Ag3Au6Zn (space group #11), (001) slab by r²SCAN → work function 4.65 eV
Pr2PdSn6 (space group Cmmm), (131) surface by r²SCAN → work function 3.87 eV
Tc3Co (space group #194), (20-21) slab by r²SCAN → work function 4.88 eV
PmAl3 (space group #194), (10-10) slab by r²SCAN → work function 3.15 eV
Ta3Ga2C2 (space group P-3m1), (01-12) surface by r²SCAN → work function 3.92 eV
Sc2Mg3Sn3 (space group #193), (10-12) slab by r²SCAN → work function 4.02 eV
PdPtIn2 (space group #225), (111) slab by r²SCAN → work function 4.44 eV
Mg3Mo4N8 (space group P63/mmc), (10-12) surface by r²SCAN → work function 4.47 eV
YFeNiSi2 (space group I-4m2), (116) surface by r²SCAN → work function 3.97 eV
CsCa3O (space group #129), (113) slab by r²SCAN → work function 2.18 eV
Ta2WC3 (space group #166), (01-15) slab by r²SCAN → work function 3.80 eV
RePt4 (space group #87), (121) slab by r²SCAN → work function 5.52 eV
AuReN2 (space group #131), (203) slab by r²SCAN → work function 5.10 eV
Co2B (space group #140), (112) slab by r²SCAN → work function 4.46 eV
β-brass (CuZn) (space group Pm-3m), (210) surface by r²SCAN → work function 4.46 eV
WCo2Zn (space group #225), (331) slab by r²SCAN → work function 4.65 eV
TbBiTe (space group #129), (110) slab by r²SCAN+rVV10 → work function 4.06 eV
GdNi4Al (space group #65), (221) slab by r²SCAN → work function 3.84 eV
Hf2Zr4AgHg (space group #47), (201) slab by r²SCAN+rVV10 → work function 3.87 eV
BaCuGe (space group P63/mmc), (10-13) surface by r²SCAN → work function 2.68 eV
ThC (space group #194), (10-13) slab by r²SCAN → work function 3.05 eV
HfCu3 (space group #194), (11-20) slab by r²SCAN → work function 4.39 eV
α-Zr (space group P63/mmc), (0001) surface by r²SCAN → work function 4.24 eV [experiment: Zr (P63/mmc): work function = 4.05 eV (photoelectric measurement)]
Pd6PtAu2Cd9 (space group #65), (100) slab by r²SCAN → work function 4.35 eV
hexagonal W2N3, (0001) slab by r²SCAN → work function 7.16 eV
Zr4As3 (space group I-43d), (110) surface by r²SCAN → work function 2.99 eV
Ba2Pd3Ag14 (space group #166), (10-11) slab by r²SCAN → work function 3.35 eV
IrSn2 (space group #64), (210) slab by r²SCAN → work function 4.57 eV
Sc5Te4Se4 (space group P2/m), (001) surface by r²SCAN+rVV10 → work function 6.44 eV
D019 Co3Pt, (10-11) slab by r²SCAN → work function 4.48 eV
Nb3Al2C2 (space group #194), (0001) slab by r²SCAN → work function 4.16 eV
KCu3O4 (space group #223), (211) slab by r²SCAN+U+rVV10 → work function 4.82 eV